First-principles data

- Li2AlIrO4 in P2/m, +1% biaxial strain in the (100) plane: r²SCAN cell parameter a 5.004 Å, b-axis lattice constant 2.961 Å, lattice constant c 5.217 Å, mass density 6.806 g/cc, average nearest-neighbour interatomic distance 1.996 Å, shortest bond length from O to its first coordination sphere 1.887 Å
- Cd1 Cu2 Pb1 S2 Se2 in Fmm2: PET-OMat-S (machine-learned potential) E_f -0.31 eV/atom
- orthorhombic Sb2Se3 in Pnma, uniaxial strain ε = -1% along [001]: MACE-MPA-0+D3(BJ) (machine-learned potential) (remark: without LO-TO splitting) highest optical phonon frequency at Γ 202 cm-1 [experimental value: unstrained Sb2Se3 (orthorhombic Pbnm, Pnma): highest zone-centre phonon = 213.3 cm⁻¹ (single crystal, Raman spectroscopy)]
- CrMnCoSi in F-43m: RPA@PBEsol (remark: doubtful: it includes the strain energy of another functional's geometry) E_f -0.27 eV/atom
- Al1 N4 Sc2 Y1 in R-3m, -0.8% (10-10) biaxial strain: HSE atomic volume 11.2 Å³/atom
- Ba1 Ca3 Cd1 Te5 in Cm: HSE computed smallest valence-to-conduction band gap at the same k-point 2.347 eV, directional harmonic mean hole mass ⟨1/mh*⟩⁻¹ 0.395 m_0
- hexagonal diamond Sn, under biaxial strain of -1.5% in the (0001) plane, other dimensions fixed: r²SCAN (remark: without LO-TO splitting) highest optical phonon frequency at Γ 200 cm-1 [experimental value: unstrained Sn (beta-Sn, body-centred tetragonal, I41/amd): highest zone-centre phonon = 125.1 cm⁻¹ (300 K, Raman scattering)]
- Cu8 Nb1 Ta1 Ti2 in C2/m, +1% (010) biaxial strain: PET-OMAD-S (machine-learned potential) atomic volume 13.2 Å³/atom
- Mo2 Pt1 Rh1 in P4/mmm: GGA-PBEsol ΘD (elastic) 470.6 K
- Ag1 Ca1 I1 Se1 in R-3m: vdW-DF3-opt1 computed electronic band gap 1.47 eV
- Cu3 K3 Sb2 in R-3m: DFT-LDA lowest optical-branch frequency at the BZ center (negative for an imaginary mode) -30.98 cm-1
- Ag1 Pd5 in P4/mmm: optB88-vdW D(E) averaged from about 0.2 eV below to about 0.2 eV above EF 1.635 states/eV per atom